- RuPdGe2 (P21): GGA-PBE (remark: doubtful) density of states within about 0.2 eV of the Fermi energy 0.170 states/eV per atom
- ThBiSe (P4/nmm), Zr substituting for Th, 1 in 8: r2SCAN+SOC (remark: doubtful: it includes the strain energy of another functional's geometry) energy of substitution 1.78 eV
- ordered RuGe0.5Si0.5 (P2_1): HSE (remark: doubtful: the step to a band edge, which was taken from another method's bands, may not hold here) calculated lowest direct bandgap 0.703 eV [measured: RuGe0.5Si0.5 (alloy, P213): band gap = 0.2 eV (electrical transport)]
- AlVSe4 (P2/m), nanosheet, 2 layers thick: DFT-LDA magnetization M 0.00 Bohr magnetons per atom